Computed values

[HSE06] Na2Ga2TeSe3 in C2 (remark: without LO-TO splitting): ω_max(Γ) = 249 cm⁻¹
[vdW-DF2] CsBrCl2 in R-3m: volume per atom = 35 Å³/atom
[PET-OMAD-S (machine-learned potential)] B1 CdS, +4.5% uniaxial strain along [001], other dimensions held (remark: without LO-TO splitting): ω_max(Γ) = 149 cm⁻¹; vs measured: CdS (F-43m): highest zone-centre phonon 246 cm⁻¹ (film, 4.1 nm, 100 K, in situ resonant Raman)
[rVV10] BiAsSe3 in R3m, at 2 GPa: calculated direct gap Eg,dir = 0.215 eV
[rigid-ion Morse (force field)] BaZn2O3 in Immm (remark: doubtful: it relaxed to a cell whose proportions differ from the given one's by over 8%; without LO-TO splitting): ω_max(Γ) = 644 cm⁻¹
[r2SCAN] Ca3Al2S6 in R3 (remark: doubtful): directionally averaged hole effective mass (harmonic mean) = 4.613 m_e
[PBEsol] In3Ga2Al2As7 in R3m: volume per atom = 25 Å³/atom
[HSE06] ZrHfPt in P4/nmm, on the lattice of ZrTiPt (remark: doubtful): DOS within ~0.2 eV of EF = 0.368 states/eV per atom
[MACE-MPA-0 (machine-learned potential)] Ba3ZrAl2O9 in P-3m1: Hill-averaged shear modulus GH = 64.53 GPa, Young's modulus (Voigt–Reuss–Hill average) = 166.5 GPa, elastic modulus C11 = 223.3 GPa, elastic modulus C12 = 90.12 GPa, elastic modulus C13 = 83.59 GPa, elastic modulus C33 = 227.8 GPa
[LDA] ZrAsSe in C2/m: volume per atom = 20 Å³/atom
[GAM] MgCd2ZnS4 in R3m: θD^el = 271.0 K
[WC] Li2MgBr2Cl2 in Cmmm: bulk elastic modulus = 24 GPa